DFT (r2SCAN) gives CdSnPbCl6 (P312) an atomic volume of 28.5 Å3/atom.
GFN1-xTB (tight binding) gives ordered Sn₀.₀₆₂₅Si₀.₄₃₇₅Ge₀.₅ (Cm) ((100) biaxial strain, ε = -2.4%) an atomic volume of 22.9 Å3/atom.
GFN1-xTB (tight binding) gives ordered Si₀.₅Ge₀.₃Sn₀.₂ (R3m) (under uniaxial strain of +2.4% in the [0001] direction) an atomic volume of 24.9 Å3/atom.
vdW-DF-cx gives CuMnN₂Rb (P-4m2) an atomic volume of 16.0 Å3/atom.
r2SCAN+D3(BJ) predicts that O₄Sb₂Sn (R-3m) (at a pressure of 2 GPa) has an atomic volume of 15.2 Å3/atom.
DFT (r2SCAN) predicts that CdO₃Sn (C2/m) (under uniaxial strain of -1.2% in the [010] direction) has an atomic volume of 13.6 Å3/atom.
SevenNet-0+D3(BJ) (machine-learned potential) predicts that GaN₇Sc₆ (Immm) has an atomic volume of 10.9 Å3/atom.
DFT (PBEsol) gives InO₆Ti₃ (R3) an atomic volume of 11.0 Å3/atom.
PBE+D3(BJ) gives CuHgO₂ (P3m1) an atomic volume of 14.1 Å3/atom.
PBE+D3(BJ) gives ReSe₈W₃ (P-6m2) an atomic volume of 19.7 Å3/atom.
PBE+D3(BJ) predicts that Br₂CuO₂Sr₂ (I4/mmm) has an atomic volume of 19.3 Å3/atom. Experimentally, it has a volume of 19.50 Å³/atom (diffraction).
PET-OMat-S (machine-learned potential) predicts that C₅PbSi₄ (I-4m2) has an atomic volume of 11.8 Å3/atom.
SevenNet-l3i5 (machine-learned potential) gives Al₂O₆PbSr (P4/mmm) an atomic volume of 11.2 Å3/atom.
MACE-MPA-0 (machine-learned potential) predicts that HfO₈Sn₃ (P2) has an atomic volume of 12.3 Å3/atom.
DFT (PBEsol) gives Ru2IrNi (Pmm2) an atomic volume of 12.9 Å3/atom.
DFT (PBEsol) predicts that CoFe₂Pt (P-6m2) has an atomic volume of 12.3 Å3/atom.
PET-OMAD-S (machine-learned potential) predicts that Ga2Al3As5 (R3m) has an atomic volume of 22.8 Å3/atom.
DFT (PBEsol) predicts that SiSn (R-3m) has an atomic volume of 26.7 Å3/atom.
DFT (PBEsol) gives ordered Ge₀.₅Si₀.₅O₂ (C222₁) ((001) biaxial strain, ε = +3%) an atomic volume of 15.4 Å3/atom.
SevenNet-l3i5 (machine-learned potential) gives alpha-Ga ((100) biaxial strain, ε = +1.2%) an atomic volume of 20.5 Å3/atom. Experiment gives unstrained Ga (Cmce) a volume of 19.47 Å³/atom (diffraction).
DFT-LDA gives Hf₂NbO₈Ti (Pmmm) an atomic volume of 11.5 Å3/atom.
rigid-ion Morse (force field) predicts that ScAlO3 perovskite (Pnma) (+2.4% biaxial strain in the (001) plane) has an atomic volume of 9.8 Å3/atom. As measured, unstrained ScAlO3 (Pnma) has a volume of 9.30 Å³/atom (293 K, diffraction).
GFN1-xTB (tight binding) gives ordered WS₀.₅Se₁.₅ (Pmn2₁) an atomic volume of 18.4 Å3/atom.
MACE-MPA-0 (machine-learned potential) predicts that δ-Ga₃Ni₅ has an atomic volume of 11.9 Å3/atom. As measured, it has a volume of 11.92 Å³/atom (diffraction).
rigid-ion Morse (force field) gives ordered Mg₀.₅Zn₀.₅O (P-3m1) (under uniaxial strain of +2.4% in the [11-20] direction) an atomic volume of 9.4 Å3/atom.
GFN1-xTB (tight binding) gives N₆SnTi₅ (C2/m) an atomic volume of 9.0 Å3/atom.
PET-OMat-S (machine-learned potential) gives CMg₃Te (Pm-3m) an atomic volume of 18.2 Å3/atom.
PBE+U predicts that Fe₂O₅V (Cmcm) has an atomic volume of 11.7 Å3/atom.
GFN1-xTB (tight binding) gives GeSi4C5 (Imm2) (at 4 GPa) an atomic volume of 11.2 Å3/atom.
PET-OMAD-S (machine-learned potential) predicts that GePt (P2₁3) has an atomic volume of 16.0 Å3/atom. Experimentally, GePt (Pnma) has a volume of 16.08 Å³/atom (diffraction).
PET-OMat-S (machine-learned potential) gives Li4PCl (R-3m) an atomic volume of 18.4 Å3/atom.
DFT (PBEsol) gives CoPd₂PtSi₄ (Pm) (under uniaxial strain of +1% in the [010] direction) an atomic volume of 13.8 Å3/atom.